In4BP3Sb2 (R3m, No. 160); PBEsol; formation energy per atom: 0.22 eV atom⁻¹
HgZn3S2Se2 (P3m1); Stillinger-Weber (force field); G_VRH: 29.67 GPa; E_VRH: 78.40 GPa; C11: 111.0 GPa; C12: 53.96 GPa; C13: 50.94 GPa; C33: 124.6 GPa
CuAlBr4 (Cmmm); PBE+D3(BJ); minimum optical phonon frequency ω_min at the Γ point (imaginary modes negative): -50.12 cm^-1
C16 Zr2Ni (I4/mcm), +3% biaxial strain in the (001) plane; PBEsol; mean density of states in a window of roughly ±0.2 eV centred on EF: 1.212 states/eV per atom
CdPbS2 (P4/mmm, No. 123); rVV10; mean density of states in a window of roughly ±0.2 eV centred on EF: 0.143 states/eV per atom
rock-salt ZnO; r2SCAN (remark: doubtful); bulk modulus B: 188 GPa; vs measured: bulk modulus 202.5 GPa (powder, 300 K, high-pressure X-ray diffraction)
Si3Ge2Sn (P3m1, No. 156); GFN1-xTB (tight binding); volume: 24.3 Å³/atom
Nb2MgO6 (P42/mnm, No. 136); LDA (remark: doubtful: it includes the strain energy of another functional's geometry); formation energy per atom: -3.20 eV atom⁻¹; vs measured: Nb2MgO6 (Pbcn): formation enthalpy -2576 kJ/mol (powder, DSC heat of reaction of MgO with Nb2O5)
Ga2NP (P3m1, No. 156), P3m1 configuration, 38% heteroatomic pairs; PBE; ΔE relative to the P3m1 ordered structure (25% unlike pairs): 9.494 meV per atom
FeB (Pnma, No. 62), (010) biaxial strain, ε = +1%; PET-OMat-S (machine-learned potential); volume: 8.1 Å³/atom; vs measured: unstrained FeB (Pnma): volume 8.23 Å³/atom (300 K, diffraction)
AgSbSe2 (P3m1, No. 156); PBEsol; volume: 28.8 Å³/atom
La3Sc2N5 (C2/m), at 6 GPa; PBEsol; lattice constant a: 11.66 Å; b-axis length: 3.416 Å; c lattice constant: 8.488 Å; ρ: 6.526 g/cc; mean NN distance: 2.321 Å
AlGa2As3 (Imm2, No. 44); PBE; hole effective mass mh* harmonically averaged over directions: 0.107 mₑ
ZrSe2, isolated sheet, uniaxial ΔL/L0 = +1.5% along the in-plane direction orthogonal to a shortest lattice vector; PBE; calculated bandgap energy: 0.39 eV
β-VLi3O4; PBEsol; lattice constant a: 6.294 Å; b-axis length: 5.423 Å; c lattice constant: 4.922 Å; ρ: 2.683 g/cc; mean NN distance: 1.805 Å; distance from vanadium to the closest atom in its first coordination shell: 1.713 Å; vs measured: a = 6.326, b = 5.446, c = 4.947 Å (diffraction, on the paper's own axes)
wurtzite BeO (P63mc), +0.8% uniaxial strain along [0001]; PBEsol; minimum optical phonon frequency ω_min at the Γ point (imaginary modes negative): 321.4 cm^-1; direction-averaged optical dielectric constant: 3.127; vs measured: unstrained BeO (wurtzite, P63mc): electronic permittivity 2.95